Task: estimate the DFT (r2SCAN) result for L12 Ni3Ti(111) (space group Pm-3m, no. 221) (6.2 Å thick layer).
Answer: vacuum work function 4.87 eV

Q: What does PBE+D3(BJ) give for a sheet of CdCl2 (space group R-3m) (1 layer)?
A: The formation energy per atom is -1.13 eV per atom.

Task: estimate the SevenNet-l3i5 (machine-learned potential) result for F substituting for O (next to 1 Ga) in ZnTlGaO4 (space group R3m) (1 in 16).
Answer: ΔE_sub -1.13 eV

Q: What does DFT (PBE) give for VTaP2 (space group Imm2, no. 44) (remark: doubtful)?
A: The D(E) averaged from about 0.2 eV below to about 0.2 eV above E_F is 0.225 states/eV per atom.

Q: What does DFT (PBE) give for CuCo(11-20) (space group P-6m2, no. 187) (8.7 Å thick layer)?
A: The net magnetization is 0.84 μB/atom.

Task: estimate the DFT (PBE) result for KBiS2 (space group R-3m).
Answer: mean atomic volume 27.9 Å³ per atom
As measured, it has a volume of 27.18 Å³/atom (293 K, diffraction).

Task: estimate the r2SCAN+D3(BJ)-ATM result for As substituting for Se (site 1 of 2) in Cd3S2Se (space group Cm) (1 in 6).
Answer: ΔE_sub 2.36 eV

Q: What does SevenNet-0 (machine-learned potential) give for neutral N_C in Ti4C3N (space group Pm-3m, no. 221) (32-site supercell, all Δμ = 0 relative to the elemental phases)?
A: The E_f is -1.89 eV.

Q: What does DFT (PBE) give for Co2Ni4P3 (space group Amm2)?
A: The density ρ is 7.533 g/cc, the mean distance to the closest neighbouring atom is 2.231 Å, the unit-cell parameter a is 3.292 Å, the b-axis length is 10.25 Å, the cell parameter along the c axis is 5.820 Å and the average nearest-neighbor distance around Ni (CN = 4) is 2.284 Å.

Task: estimate the DFT-LDA result for ordered Sr0.5Ca0.5HfO2F2 (space group Pm, no. 6) (remark: doubtful: it includes the strain energy of another functional's geometry).
Answer: formation energy per atom -3.89 eV per atom

Q: What does DFT (PBEsol) give for B2 iron rhodium(110) (6.4 Å thick layer) (remark: doubtful: it includes the strain energy of another functional's geometry)?
A: The surface energy is 2.25 J/m2.

Q: What does PBE+D3(BJ) give for SnSSe (space group P21/m, no. 11)?
A: The CBM effective mass is 0.30 m_e.